Computed values

PW91 predicts that zincblende SiGe has a calculated band gap of 0.59 eV. As measured, Si0.5Ge0.5 (alloy, amorphous) has an optical gap of 1.45 eV (film, hydrogenated a-Si,Ge:H, about 50 at.% Ge, glow discharge, Tauc plot). r²SCAN gives monoclinic BaAgCoF6 [Cc, no. 9] a net moment of 0.44 μB/atom. GGA-PBEsol gives trigonal Si3C2Sn [P3m1, no. 156] ((0001) in-plane biaxial strain of +2.4%) a density of states within about 0.2 eV of the Fermi level of 0.065 states/eV per atom. LDA gives trigonal B2NP [P-3m1, no. 164] a volume of 10.5 Å³/atom. GGA-PBE predicts that monoclinic lithium manganese dioxide [P2/c, no. 13] (2 GPa) has a hole mass (harmonic mean over directions) of 0.833 m_e and a largest spin moment on one atom of 3.431 μB. In the lab, LiMnO2 (Pmmn) at ambient pressure shows an ordered moment of 3.69 μB (for Mn, 11 K, neutron powder diffraction). HSE06@PBE gives rhombohedral Na2TaNbO6 [R3, no. 146] a calculated band gap of 4.50 eV. GGA-PBE predicts that trigonal Ni2In3 [P-3m1, no. 164] has a lattice constant a of 4.432 Å, a lattice constant c of 5.371 Å, a density of 8.395 g/cm³ and a mean distance to the nearest neighbour of 2.661 Å. In the lab, it shows a = 4.39, c = 5.3 Å (δ', D5_13). GGA-PBEsol predicts that orthorhombic distrontium copper trioxide [Immm, no. 71] ((001) in-plane biaxial strain of +1%) has a density of states within about 0.2 eV of the Fermi level of 0.116 states/eV per atom, an energy relative to the unstrained cell of 1.462 meV/atom and a mean in-plane stress, positive in tension of 1.823 GPa. Stillinger-Weber (force field) predicts that rhombohedral HgZnSeTe [R3m, no. 160] has a bulk modulus of 55 GPa. SevenNet-l3i5 (machine-learned potential) predicts that tetragonal Al2AsSb [P-4m2, no. 115] has a volume of 27.2 Å³/atom. GGA-PBEsol gives monoclinic Hf2Zr3N5 [C2/m, no. 12] ((010) in-plane biaxial strain of +1.2%) a density of states within about 0.2 eV of the Fermi level of 0.324 states/eV per atom, an energy relative to the unstrained cell of 5.142 meV/atom and a mean in-plane stress, positive in tension of 6.003 GPa. PET-OMAD-S+D3(BJ) (machine-learned potential) gives trigonal CdZn3O4 [P3m1, no. 156] a volume of 12.5 Å³/atom. MACE-MPA-0 (machine-learned potential) gives WC-type chromium monocarbide ((0001) in-plane biaxial strain of -3%) (remark: without LO-TO splitting) a top optical phonon of 454 cm-1. GGA-PBEsol predicts that Ga3AlP3As [Cm] has a calculated smallest direct gap of 1.472 eV. PBE+D3(BJ) predicts that tetragonal Rb2Na2OBr2 [I4/mmm, no. 139] has a calculated band gap of 0.98 eV. PET-MAD-S 1.6 (machine-learned potential) gives In3ScO6 [R3] (-2% biaxial strain in the (0001) plane) an energy relative to the unstrained cell of 11.05 meV/atom and a mean in-plane stress, positive in tension of -7.125 GPa. PBE+U predicts that rhombohedral Cs2FeS2O8 [R-3m, no. 166] has a volume of 17.0 Å³/atom. PBE+U predicts that ScAg2FeF7 [Imma] has an energy of formation of -2.71 eV/atom. PET-OMat-S (machine-learned potential) predicts that rhombohedral Cs2CdSe2O6 [R-3m, no. 166] ((10-10) in-plane biaxial strain of -0.75%) has a volume of 19.5 Å³/atom. In the lab, unstrained Cs2CdSe2O6 (R-3m) shows a volume of 18.52 Å³/atom (298 K, diffraction). SCAN predicts that tetragonal Mn3Co3Sn2 [P4mm, no. 99] (+2.25% [100] uniaxial strain) (remark: not the ground state) has a density of states within about 0.2 eV of the Fermi level of 0.670 states/eV per atom, a spin polarisation near the Fermi level of -46.46 % and a largest spin moment on one atom of 3.238 μB. LDA predicts that monoclinic Lu2GaAlO6 [C2/m, no. 12] (remark: without LO-TO splitting) has a top optical phonon of 792 cm-1. r2SCAN+rVV10 gives tetragonal CdCu2 [I4/mmm, no. 139] an energy of formation of 0.05 eV/atom. Experiment gives CdCu2 (MgZn2 type (C14), P63/mmc) a formation enthalpy of -6.4 kJ/mol (298 K). MACE-MPA-0 (machine-learned potential) predicts that SnSi4Ge5 [R3m] (-1% biaxial strain in the (0001) plane) has a volume of 22.8 Å³/atom. r²SCAN gives Pd2Ni2SiGe3 [Pm] (+3% uniaxial strain along [100], other dimensions held) a density of states within about 0.2 eV of the Fermi level of 0.349 states/eV per atom, an energy relative to the unstrained cell of 9.270 meV/atom and a uniaxial stress, positive in tension of 6.280 GPa.